DFT results

NaIn₂SbTe₂ (space group I-4m2, No. 119) was studied in GGA-PBEsol, where its cell volume per atom equals 37.0 Å³/atom.

Within GGA-PBEsol, TaIrPtAl (space group R3m, No. 160) (remark: doubtful) is found to have a DOS within ~0.4 eV of EF of 0.841 states/eV per atom.

Ba₃NiO₄ (space group R-3c, No. 167) was studied in LDA+U, where its net magnetization equals 0.25 Bohr magnetons per atom.

Within HSE06, Ti₂MnB₂ (space group Cmmm, No. 65) is found to have a DOS within ~0.2 eV of EF of 0.180 states/eV per atom.

GeSi2 (space group P3m1) (+2.4% uniaxial strain along [0001]) was studied in GFN1-xTB (tight binding), where its cell volume per atom equals 23.0 Å³/atom.

In2Al3AsP4 (space group R3m) was studied in GGA-PBEsol, where its cell volume per atom equals 22.8 Å³/atom.

When Cu3SbS4 (I-42m) is measured, the highest zone-centre phonon is 340 cm⁻¹ (nanostructure, micro-Raman). Within PET-MAD-S 1.6 (machine-learned potential), famatinite Cu₃SbS₄ ((100) plane strained biaxially by +1.6%) (remark: without LO-TO splitting) is found to have an ω_max(Γ) of 311 cm^-1.

Within r²SCAN, NbW4Mo (space group C2/m) is found to have a lowest optical-branch frequency at the BZ center (negative for an imaginary mode) of 148.5 cm^-1.